Comparing methods with experiment: superconducting temperature

alpha-Ta2C. Experiment gives 3.26 K and 3.2 K. Calculations give 0 K with anisotropic Eliashberg theory in r²SCAN, 0 K with isotropic Eliashberg theory in PBEsol, 0 K with isotropic Eliashberg theory in r²SCAN, 0 K with Eliashberg theory (on r²SCAN's linear response, with PBEsol's spin-orbit correction), by isotropic Eliashberg theory, 0 K with anisotropic Eliashberg theory in PBEsol, 0 K with r²SCAN and 0 K with PBEsol + spin-orbit coupling.

Nb3Te4 (P63/m). Measurements give 1.8 K (Nb3Te4 type). Calculations give 3.9 K with r²SCAN, 4.3 K with r²SCAN, by McMillan's formula and 4.5 K with r²SCAN, by Allen and Dynes formula.

9R Li (R-3m). In the lab it is 0.0004 K (roughly). Calculations give 0.2 K with isotropic Eliashberg theory in r²SCAN.

Nb2SnC MAX phase. Experiment gives 7.8 K. Calculations give 0.44 K with PBEsol + spin-orbit coupling, 1.1 K with r²SCAN, 1.4 K with r²SCAN, by Allen and Dynes formula, 1.3 K with r²SCAN, by McMillan's formula, 1.4 K with anisotropic Eliashberg theory in r²SCAN, 1.1 K with isotropic Eliashberg theory in r²SCAN, 0.51 K with PBEsol + spin-orbit coupling, by McMillan's formula and 0.52 K with PBEsol + spin-orbit coupling, by Allen and Dynes formula.

HfGe2 (Cmcm). Measurements give 2.2 K. Calculations give 0 K with PBEsol + spin-orbit coupling, 0 K with r²SCAN, 0 K with isotropic Eliashberg theory in r²SCAN, 0 K with anisotropic Eliashberg theory in r²SCAN, 0 K with Eliashberg theory (on r²SCAN's linear response, with PBEsol's spin-orbit correction), by isotropic Eliashberg theory, 0 K with anisotropic Eliashberg theory in PBEsol and 0 K with isotropic Eliashberg theory in PBEsol.

NbGe2 (P6222). Measurements give 2 K (roughly, by heat capacity, on a single crystal). Calculations give 5.8 K with r²SCAN, 6.3 K with r²SCAN, by Allen and Dynes formula, 3.6 K with isotropic Eliashberg theory in PBEsol, 5.8 K with anisotropic Eliashberg theory in r²SCAN, 5.8 K with isotropic Eliashberg theory in r²SCAN, 6.1 K with r²SCAN, by McMillan's formula and 3.6 K with anisotropic Eliashberg theory in PBEsol.

ω-Zr. Measurements give 0.65 K (ω, magnetic). Calculations give 1.9 K with r²SCAN, 2.1 K with r²SCAN, by McMillan's formula and 2.1 K with r²SCAN, by Allen and Dynes formula.

LaNiC2 (Amm2). In the lab it is 2.7 K (roughly, by heat capacity and magnetisation, on a single crystal). Calculations give 11 K with r²SCAN, by McMillan's formula, 12 K with r²SCAN, by Allen and Dynes formula and 10 K with r²SCAN.